Simulation summary

crystal; space group; system; method; atomic volume [Å3/atom]; lab value
hexagonal iron(III) chloride; P63/mcm; -; rev-vdW-DF2; 21; FeCl3 (R-3): volume 23.04 Å³/atom (diffraction)
monoclinic Sn4CuAu3; P2/m; -; PBEsol; 22; -
tetragonal NbSrO3; P4/mbm; -; PBEsol; 13; NbSrO3 (Pnma): volume 13.07 Å³/atom (diffraction)
cubic Lu2MgS4; Fd-3m; Fd-3m symmetry before optimization; MACE-MPA-0+D3(BJ) (machine-learned potential); 23; volume 23.44 Å³/atom (diffraction)
orthorhombic Ti2PbBaO6; Amm2; pressure: 6 GPa; PET-OMat-S (machine-learned potential); 13; -
monoclinic Zn2Mg3O5; C2/m; (001) biaxial strain, ε = -1.6%; PBE; 10; -
CdZnSn2O6; R3; R3 order with 100% unlike pairs; PBE; 12; -
cubic Ga4PN3; P-43m; -; PBE+D3(BJ); 14; -
SnGe; F-43m; -; WC; 29; -
trigonal Sn2S3Se; P3m1; -; PET-OMat-S+D3(BJ) (machine-learned potential); 23; -
GeSi2; I-4m2; +0.5% biaxial strain in the (001) plane; Tersoff (force field); 21; -
hexagonal Ga2TeSe; P-6m2; uniaxial strain ε = +0.8% along [1-100]; PBE+D3(BJ); 27; -
D023 ZrAl3; I4/mmm; -1% biaxial strain in the (001) plane; SevenNet-l3i5 (machine-learned potential); 17; unstrained ZrAl3 (I4/mmm): volume 17.28 Å³/atom (diffraction)
trigonal MoW3Se7Te; P3m1; -; GFN1-xTB (tight binding); 19; -
trigonal WNb2TaC2; P3m1; P3m1 ordering, 40% unlike pairs; PBE; 14; -
hcp Li; P63/mmc; -; PBEsol; 20; volume 21.34 Å³/atom (78 K, diffraction)
Hf3Zr2O10; R-3m; at 4 GPa; SevenNet-0 (machine-learned potential); 11; -
tetragonal silicon dioxide; I4/mmm; (001) biaxial strain, ε = +0.5%; r2SCAN; 18; unstrained SiO2 (P3121): volume 12.62 Å³/atom (diffraction)
Zn4GeSiO8; P3m1; -; PBE; 11; -
trigonal AgKBr2; P-3m1; pressure: 3 GPa; r2SCAN; 27; -
hexagonal CoRu3; P-6m2; (0001) biaxial strain, ε = +2%; PET-OMat-S (machine-learned potential); 13; -
monoclinic ZnCd2MgTe4; Pm; -; PET-OMAD-S (machine-learned potential); 32; -
orthorhombic CuIrGe2; Pnnm; -; PBE; 16; -
trigonal ZnMgO2; P3m1; -; MACE-MPA-0 (machine-learned potential); 12; -
BaNi2As2; C2/m; +2% biaxial strain in the (001) plane; PBE; 21; -
orthorhombic ZnCd2MgSe4; Amm2; -; PBEsol; 26; -
ZrSiO4; R-3m; -; PBE; 23; ZrSiO4 (I41/amd): volume 10.94 Å³/atom (diffraction)
Ba4GeBr4; P-43m; -; PBE; 47; -
Al5P4As; I-4; -; PET-MAD-S 1.6 (machine-learned potential); 21; -
orthorhombic TaAlLiP3; Ama2; -; PBEsol; 19; -
hexagonal diplatinum silicide; P63/mmc; pressure: 10 GPa; PBEsol; 14; Pt2Si (I4/mmm) at ambient pressure: volume 15.49 Å³/atom (diffraction)
spinel Cr2CuSe4; -; -; WC; 20; volume 19.72 Å³/atom (293 K, diffraction)